{"compound": "HfSSe", "space_group": "P6_3mc", "system": "uniaxially strained by +0.75% along [1-100]", "method": "MS0", "calculated direct band gap [eV]": 1.810}
{"compound": "PdPtFe6", "space_group": "P-6m2", "method": "EAM (force field)", "incompressibility [GPa]": 145}
{"compound": "YScCu2O2Se2", "space_group": "P4mm", "method": "SCAN+rVV10", "orientationally averaged effective hole mass (harmonic average) [m0]": 0.624}
{"compound": "TaW7", "space_group": "C2/m", "system": "-1.6% uniaxial strain along [100]", "method": "EAM (force field)", "total energy per atom referenced to zero strain [meV atom⁻¹]": 5.234, "uniaxial stress (tension positive) [GPa]": -6.646}
{"compound": "RbAgC2", "space_group": "P4_2/mmc", "system": "in the unit cell of CsAgC2", "method": "HSE06", "calculated direct band gap [eV]": 3.656}
{"compound": "TiPtNi2Ge2", "space_group": "P4mm", "method": "HISS", "cell volume per atom [Å^3/atom]": 13.5}
{"compound": "ZrCo7", "space_group": "P-6m2", "system": "in the unit cell of TiCo7", "method": "r2SCAN", "magnetization M [Bohr magnetons per atom]": 1.20}
{"compound": "C2As2F12N2Te4", "space_group": "P2_1/c", "system": "under 2 GPa", "method": "rVV10", "calculated band gap [eV]": 1.28}
{"compound": "Hf2Zr2Se7Te", "space_group": "Cm", "system": "at 6 GPa", "method": "r²SCAN+D3(BJ)", "a-axis length [Å]": 24.36, "unit-cell parameter b [Å]": 3.678, "unit-cell parameter c [Å]": 6.384, "density [g/cm^3]": 7.340, "average nearest-neighbor distance ⟨dNN⟩ [Å]": 2.647, "shortest Zr–neighbor distance in the first coordination shell [Å]": 2.631}
{"compound": "Ta2W2Co", "space_group": "I4/mmm", "method": "HSE06", "remark": "not the ground state", "C13 [GPa]": 167.8, "C33 [GPa]": 379.3, "C44 [GPa]": 118.4, "largest local spin magnetic moment μ_spin [μB]": 1.932, "Hill-averaged Poisson ratio": 0.295, "polycrystalline P-wave velocity [km s⁻¹]": 4.969}
{"compound": "tungsten(IV) sulfide", "space_group": "P-6m2", "system": "under 3 GPa", "experiment": "WS2 (single layer, P63/mmc): hole mass 0.4 m_e (monolayer, film, 110 K, ARPES)", "method": "rVV10", "orientationally averaged effective hole mass (harmonic average) [m0]": 0.820}
{"compound": "ordered Zr0.5Ti0.5Se3", "space_group": "P-1", "method": "LDA", "remark": "doubtful: the gap is so narrow that the bands may be crossed or inverted", "calculated band gap [eV]": 0.08}